First-principles data

We ran PBE0 on M-yttrium orthotantalate (uniaxial strain ε = +3% along [100]) (remark: without LO-TO splitting) and found that its highest Γ-point phonon frequency is 822 cm⁻¹. In the lab, unstrained YTaO4 (C2/c) shows a highest zone-centre phonon of 825 cm⁻¹ (powder, Raman at room temperature).
We ran DFT (PBEsol) on germanium(IV) oxide (space group Ima2) (+2% strain along the [100] axis, no transverse cell relaxation) (remark: without LO-TO splitting) and found that its highest Γ-point phonon frequency is 943 cm⁻¹. Experimentally, unstrained GeO2 (rutile, P42/mnm) has a highest zone-centre phonon of 870 cm⁻¹ (single crystal, nonpolarized backscattering Raman).
We ran DFT (PBEsol) on Al3ZnSc2 (space group R-3m) (remark: without LO-TO splitting) and found that its highest Γ-point phonon frequency is 452 cm⁻¹.
When ordered InP0.25Sb0.75 (space group R3m) ((0001)-plane biaxial strain: -1.5%) is calculated with PET-OMAD-S (machine-learned potential) (remark: without LO-TO splitting), the highest Γ-point phonon frequency is 295 cm⁻¹.
When Be3ZnSe4 (space group P-43m) (at 7.5 GPa) is calculated with vdW-DF3-opt1 (remark: without LO-TO splitting), the highest Γ-point phonon frequency is 605 cm⁻¹.
When Pd2Ta (space group Immm) (-2.25% strain along the [001] axis, no transverse cell relaxation) is calculated with PET-OMat-S (machine-learned potential) (remark: without LO-TO splitting), the highest Γ-point phonon frequency is 213 cm⁻¹.
We ran DFT (PBEsol) on Zn4MgSe3Te2 (space group R3m) ((0001)-plane biaxial strain: -2%) (remark: without LO-TO splitting) and found that its highest Γ-point phonon frequency is 320 cm⁻¹.
We ran DFT (PBEsol) on HfScZn2 (space group Fm-3m) (remark: without LO-TO splitting) and found that its highest Γ-point phonon frequency is 228 cm⁻¹.
We ran DFT (r2SCAN) on WMo2Cr3B6 (space group C2) (remark: without LO-TO splitting) and found that its highest Γ-point phonon frequency is 792 cm⁻¹.
When NiPtMo2 (space group Cmmm) is calculated with MACE-MPA-0 (machine-learned potential) (remark: without LO-TO splitting), the highest Γ-point phonon frequency is 203 cm⁻¹.
When Ta2Se (space group P4/nmm) (+2.4% strain along the [100] axis, no transverse cell relaxation) is calculated with rVV10 (remark: without LO-TO splitting), the highest Γ-point phonon frequency is 205 cm⁻¹.
When CsAcSe2 (space group P63/mmc) is calculated with DFT (LDA) (remark: without LO-TO splitting), the highest Γ-point phonon frequency is 167 cm⁻¹.